Calculated properties

| Crystal | Symmetry | System | Functional | Volume [Å³ per atom] | expt. |
|---|---|---|---|---|---|
| half-Heusler TiPtGe | F-43m | - | DFT-HSE06 | 17.4 | - |
| YbNi2Si2 | I4/mmm | -0.75% biaxial strain in the (100) plane | DFT-PBEsol | 14.3 | - |
| WRuNi2 | I-4m2 | - | PET-OMat-S (machine-learned potential) | 12.9 | - |
| ruthenium(IV) sulfide | P42/mnm | - | DFT-HSE06 | 16.9 | RuS2 (Pa-3): volume = 14.72 Å³/atom (diffraction) |
| La3ScSe4O4 | C2 | - | DFT-r2SCAN | 19.7 | - |
| BiSb3O8 | C2 | - | DFT-r2SCAN | 13.0 | - |
| Ge3Pb2C3 | Fmm2 | - | HSE12+SOC | 17.1 | - |
| sodium tetrathioarsenate | Pmn21 | - | AM05 | 28.0 | - |
| rhombohedral Bi2Se3 | R-3m | -4.5% uniaxial strain along [0001] | HSE06+D3(BJ) | 26.7 | unstrained Bi2Se3 (R-3m): volume = 28.38 Å³/atom (diffraction) |
| CaH2 | Fm-3m | - | DFT-PBEsol | 12.9 | CaH2 (Pnma): volume = 12.25 Å³/atom (150 K, diffraction) |
| BaEu4La | P4/mmm | - | HSEsol | 48.4 | - |
| MgZn4Se3Te2 | R3m | - | DFT-PBEsol | 25.4 | - |
| NaAgCdSnS4 | I-4 | - | DFT-r2SCAN | 25.6 | - |
| Al4PAs2Sb | I-42m | +3% [100] uniaxial strain | PET-OMat-S (machine-learned potential) | 24.6 | - |
| PtCoO2 | R-3m | biaxially strained by +3% in the (10-10) plane | optB88-vdW | 10.9 | - |
| InAl3NSb3 | R3m | - | DFT-r2SCAN | 25.7 | - |
| Cs2Hg3Pb2S8 | P-1 | - | DFT-r2SCAN | 31.0 | - |
| Sr2Pd2Mn2SiGe3 | C2 | - | DFT-PBEsol | 18.7 | - |
| PtPdSi | F-43m | - | DFT-HSE06 | 15.2 | - |
| BaPd | P63/mmc | - | HSE03 | 31.6 | - |
| SrBi2ZrO6 | R3 | under an applied pressure of 4 GPa | DFT-PBEsol | 14.9 | - |
| ZrWSn2Se6S2 | C2/m | - | r2SCAN+D3(BJ)-ATM | 25.2 | - |
| ZrTiTe4 | P2/m | biaxially strained by +1.2% in the (100) plane | r2SCAN+D3(BJ) | 29.3 | - |
| Ga3Al3P2Sb4 | P3m1 | - | DFT (LDA) | 25.2 | - |